Calculated properties

[PBEsol] Pb₂CoPO₆ [Fm3̄m]: bulk modulus K = 175 GPa
[HSE06] BaSbO₃ [C2/m], +0.75% axial strain in the [001] direction: calculated direct band gap = 2.726 eV, strain energy = 0.402 meV/atom, uniaxial normal stress (compression negative) = 1.268 GPa; vs experimental value: unstrained BaSbO3 (breathing-distorted cubic perovskite, Fm-3m): smallest direct gap = 2.54 eV (powder, 300 K, diffuse reflectance spectroscopy)
[TASK] Mg3CdS4 [P-43m]: lowest photon energy hν with α ≥ 10 μm⁻¹ = 5.240 eV, optical reflectance for 589 nm light = 10.16 %, optical constant n at 589 nm = 1.936, k at 589 nm = 0.000, optical constant n at 193 nm = 2.363, k at 193 nm = 0.714
[PBEsol] CrCo₄Ga₃ [P4/mmm], under 12 GPa: volume per atom = 10.8 Å^3/atom